DFT results

tetragonal FeCu₂Ga [P4/mmm], constrained to the FeNi₂Ga lattice by DFT-PBEsol (remark: doubtful) -> MAE (positive for easy axis) -0.046 meV/atom, MAE density (easy axis if positive) -0.646 MJ/m³
rhombohedral HfSnPtSe₆ [R3] by HSE06+D3 -> theoretical energy band gap 1.54 eV
CrRh2Te4 [C2/m] by DFT-PBEsol -> magnetic moment per atom 0.45 μB per atom
monoclinic Hf₂NbVO₈F₂ [Cm], under 2 GPa pressure by DFT-r2SCAN (remark: doubtful) -> CBM effective mass 2.10 m_0
Pb3Sn3S4Se2 [P3m1], -2% uniaxial strain along [11-20] by r²SCAN+SOC (remark: doubtful: the cells may differ in a second way, such as a distortion that only some of them made, so their differences needn't come from the stated change) -> E_strained − E_unstrained 1.000 meV/atom
cubic K₂TaAlO₆ [Fm3̄m], ε_[001] = -3%, uniaxial by DFT-HSE06 -> cell volume per atom 11.7 Å^3/atom
monoclinic C₁₀H₄Bi₂S₂ [P2₁/c] by PBEsol+D3(BJ) -> theoretical energy band gap 0.00 eV
orthorhombic Cu₃Ag₂Zn [Cmmm] by MACE-MPA-0 (machine-learned potential) (remark: doubtful: it relaxed to a cell whose proportions differ from the given one's by over 8%; without LO-TO splitting) -> highest Γ-point phonon frequency 197 1/cm
rhombohedral Pb₃SnBeTe₅ [R3m] by DFT-PBEsol -> crystallographic density Dx 7.652 g/cm^3, average nearest-neighbor distance 2.994 Å, cell length a 4.325 Å, c 55.74 Å, Be-site bond length averaged over the 6 nearest neighbours 2.881 Å
rhombohedral Ca₂OsBiO₆ [R3̄], -2% biaxial strain parallel to (0001) by LMBJ -> largest on-site spin moment 2.446 Bohr magnetons
triclinic CuV₂O₆ [P1̄], -0.8% biaxial strain parallel to (001) by PBEsol+DMFT -> maximum PM-phase persistent d-shell moment 0.805 Bohr magnetons, instantaneous d-shell moment (maximum over sites) 0.934 Bohr magnetons
rhombohedral RuCuO₃ [R3̄], constrained to the FeCuO₃ lattice by DFT-PBEsol -> mean density of states in a window of roughly ±0.2 eV centred on EF 0.622 states/eV per atom
MgMnRu4Ga2 [P4/mmm] by r²SCAN+rVV10 (remark: doubtful) -> mean density of states in a window of roughly ±0.2 eV centred on EF 0.697 states/eV per atom, spin polarization near the Fermi level 33.34 %, largest on-site spin moment 3.113 Bohr magnetons
hexagonal AgCu₃Au₃In [P6̄m2], under 9 GPa pressure by DFT-r2SCAN -> volume change -5.653 %
InAl2As3 [Cc] by AM05 -> enthalpy of formation -0.33 eV per atom
tetragonal VCr₇ [P4/mmm] by vdW-DF-cx -> theoretical energy band gap 0.00 eV
tetragonal ordered HfSi₀.₅Ge₀.₅O₄ [I4̄m2] by DFT-PBEsol -> median photon energy hν for optical transitions 9.286 eV
rhombohedral Pb₃SnS₃Se [R3m] by PET-OMAD-S (machine-learned potential) -> Voigt–Reuss–Hill shear modulus 24.34 GPa, isotropic Young's modulus in the Voigt–Reuss–Hill (VRH) scheme 63.27 GPa, elastic constant C11 84.66 GPa, elastic constant C12 28.40 GPa, elastic constant C13 45.12 GPa, elastic constant C33 67.86 GPa
orthorhombic V₅Ge [Cmmm] by DFT-HSE06 (remark: doubtful: it includes the strain energy of another functional's geometry) -> enthalpy of formation -0.30 eV per atom
orthorhombic LuFeSi [Pnma], constrained to the ScFeSi lattice by DFT-HSE06 -> mean density of states in a window of roughly ±0.4 eV centred on EF 0.609 states/eV per atom
rhombohedral Sn₃AsO₄F₃ [R3] by DFT (LDA) -> theoretical minimum direct energy gap 3.538 eV
orthorhombic CuHSe [Ama2] by DFT-PBEsol -> B0 46 GPa
triclinic Zr₆RuSe [P1̄] by DFT-PBEsol -> cell volume per atom 21.1 Å^3/atom
monoclinic LaHO₂ [P2₁/m] by DFT-HSE06 -> theoretical energy band gap 5.48 eV
LaHI2 [R3m] by MACE-MPA-0+D3(BJ) (machine-learned potential) -> softest optical mode frequency at q = 0 (negative if unstable) 70.66 1/cm
β-WB, ε_[010] = -0.8%, uniaxial by DFT-r2SCAN -> cell volume per atom 10.3 Å^3/atom [measured: unstrained WB (I41/amd): volume 10.27 Å³/atom (diffraction)]
C18H10Cl2O2S2 [P21/c] by r²SCAN+D3(BJ) -> hole conductivity effective mass (directional harmonic mean) 2.914 m_0
trigonal RuCoPbO₆ [P312], ε = -2.25% along [0001], all other strain components zero by DFT-r2SCAN -> average nearest-neighbor distance 1.923 Å, shortest Ru–neighbor distance in the first coordination shell 1.913 Å, distance from ruthenium to the furthest atom in its first coordination sphere 1.913 Å
rhombohedral MgTi₃Ni₄ [R3̄m] by vdW-DF-C09 (remark: doubtful: it includes the strain energy of another functional's geometry) -> enthalpy of formation -0.36 eV per atom
tetragonal Y₂NBi [P4/nmm] by DFT-r2SCAN -> mean density of states in a window of roughly ±0.2 eV centred on EF 0.069 states/eV per atom
Li2CdGeSe2Te2 [Fmm2] by OFR2 -> CBM effective mass 0.27 m_0
hexagonal ordered Si₀.₅Ge₀.₅ [P6̄m2], -0.75% biaxial strain parallel to (101̄0) by DFT-r2SCAN -> softest optical mode frequency at q = 0 (negative if unstable) 64.39 1/cm